Computed values

With GGA-PBE, we obtain for V₄La₃O₁₂ in Pmm2, orthorhombic a shear modulus G of 84 GPa and an elastic modulus (E) of 219 GPa.
With r²SCAN, we obtain for chalcopyrite InCuSe₂ in I4̄2d, tetragonal a shear modulus G of 23 GPa and an elastic modulus (E) of 62 GPa. In experiments on it, the shear modulus is 21.81 GPa (polycrystal, 295 K, from pulse-echo speeds of sound) and the Young's modulus is 68.8 GPa (chalcopyrite, ultrasound).
Calculations on YHTe in P6̄m2, hexagonal with r²SCAN+rVV10 yield a shear modulus G of 57 GPa and an elastic modulus (E) of 137 GPa.
Calculations on ZrAsTe in Immm, orthorhombic with r²SCAN yield a shear modulus G of 51.7 GPa and an elastic modulus (E) of 115 GPa.
With r²SCAN+U, we obtain for Al₂MnO₄ spinel a shear modulus G of 84 GPa and an elastic modulus (E) of 221 GPa. As measured, Al2MnO4 (Fd-3m) has a shear modulus of 88.7 GPa (single crystal, Brillouin scattering).
Calculations on OsTl₂O₂Cl₄ in I4/mmm, tetragonal with r²SCAN+rVV10 yield a shear modulus G of 10 GPa and an elastic modulus (E) of 27 GPa.
Calculations on Sr2Ru3RhSi4 in P-4m2 with r²SCAN yield a shear modulus G of 68 GPa and an elastic modulus (E) of 162 GPa.
With r²SCAN, we obtain for Ta₂TiC₃ in P6₃/mmc, hexagonal a shear modulus G of 210 GPa and an elastic modulus (E) of 511 GPa.